DFT results

r2SCAN gives orthorhombic FeAlO3 a ΔEf of -2.5 eV/atom.

PBE predicts that Th9CN2 [I4/mmm] has a D_calc of 11.63 g/cc, a signed distance to the hull of all other phases (positive above) of 25 meV atom⁻¹, a cohesive energy (E_coh) of 6.79 eV/atom and a density of states at the Fermi level of 1.09 per eV per atom.

PBEsol predicts that Ba3Tm4O9 [R3] has a volume per atom of 16 Å^3/atom. As measured, it has a volume of 16.51 Å³/atom (diffraction).

PBE predicts that Ti2Ga [No. 194] has a bulk elastic modulus of 120 GPa.

HSE06 gives K2Mg(CO3)2 [No. 166] a computed band gap of 6.2 eV.

r2SCAN predicts that Gd3Ir2In3Bi [P-6] has a ΔEf of -0.8 eV/atom.

r2SCAN+rVV10 predicts that GaAlTe5 [No. 82] has a magnetization M of 0.0 μ_B/atom.

r2SCAN gives AlB3O6 [No. 186] a D_calc of 2.44 g/cc, a signed distance to the hull of all other phases (positive above) of 68 meV atom⁻¹ and a cohesive energy (E_coh) of 6.61 eV/atom.

G0W0 from r2SCAN, before the exciton predicts that SrGa2S4 [No. 66] has a computed G0W0 band gap without excitonic effects of 4.56 eV.

r2SCAN predicts that YScIr4B4 [No. 22] has a shear modulus μ of 53 GPa and a tensile modulus of 146 GPa.

r2SCAN predicts that pyrite-type ZnS2 has a D_calc of 4.09 g/cc, a signed distance to the hull of all other phases (positive above) of 145 meV atom⁻¹ and a cohesive energy (E_coh) of 2.97 eV/atom.

r2SCAN+rVV10 gives SrLaZnInSe5 [No. 36] a ΔEf of -1.5 eV/atom.

HSE06 gives SrFe2P2 [No. 139] a computed band gap of 0.0 eV. Measurements on it find a band gap of 0 eV (a metal, no gap).

r2SCAN+rVV10 gives SbAsP2 [No. 19] a magnetization M of 0.0 μ_B/atom.

r2SCAN predicts that B2 CoGa [Pm-3m] has a ΔEf of -0.2 eV/atom. As measured, it has a formation enthalpy of -0.37 eV/atom (B2).

r2SCAN+U gives CsCuCrF6 [No. 74] a volume per atom of 15 Å^3/atom.